Calculated properties

DFT-PBEsol run on W₇Ta (P-4m2, #115) finished: volume = 16.1 Å³/atom
PBE+D3(BJ) run on T2-MgAl₂C₂, -0.8% biaxial strain parallel to (11-20) finished: volume = 11.1 Å³/atom [experiment: unstrained MgAl2C2 (P-3m1): volume 11.49 Å³/atom (298 K, diffraction)]
DFT-PBEsol run on rock-salt TiN finished: volume = 9.3 Å³/atom [experiment: volume 9.51 Å³/atom (diffraction)]
DFT-PBEsol run on zinc-blende GaP (F-43m, #216), pressurized to 4 GPa finished: volume = 19.2 Å³/atom [experiment: GaP (F-43m) at ambient pressure: volume 20.24 Å³/atom (diffraction)]